Computed values

According to TPSSh, CuAu-ordered CuInS2 (space group P-4m2) (+2% biaxial strain in the (100) plane) has a calculated band gap of 0.66 eV. Experiment gives unstrained CuInS2 (I-42d) a band gap of 1.53 eV (bulk).
At the HSE06+D3(BJ) level, P2OS2 (space group Cmc21) shows a calculated smallest direct gap of 2.124 eV.
At the rMS-RPBEl level, L21 Co2MnSn shows a net magnetic moment of 1.27 μB/atom. In the lab, it shows a saturation moment per atom of 1.235 μB (powder, 5 K, SQUID).
According to r2SCAN, In4AlSb4As (space group #44) (remark: doubtful: the gap is so narrow that the bands may be inverted) has a hole mass (harmonic mean over directions) of 0.050 m_e.
According to HISS+SOC, HgCd2S2Se (space group #160) has a calculated smallest direct gap of 1.214 eV, a hole mass (harmonic mean over directions) of 0.264 m_e, a shear modulus (Hill average) of 19.08 GPa, a Young's modulus (Hill average) of 51.89 GPa, an elastic constant C11 of 89.27 GPa and an elastic constant C12 of 51.65 GPa.
At the r2SCAN level, CuAgAl2Te4 (space group #82) shows a transverse speed of sound in a polycrystal of 2.042 km/s and an elastic Debye temperature of 221.5 K.
According to optB88-vdW, LiHgBr3 (space group #12) (remark: without LO-TO splitting) has a highest zone-center phonon frequency of 294 cm-1.
At the HISS level, Cd4HgSe5 (space group #119) shows a calculated smallest direct gap of 1.456 eV.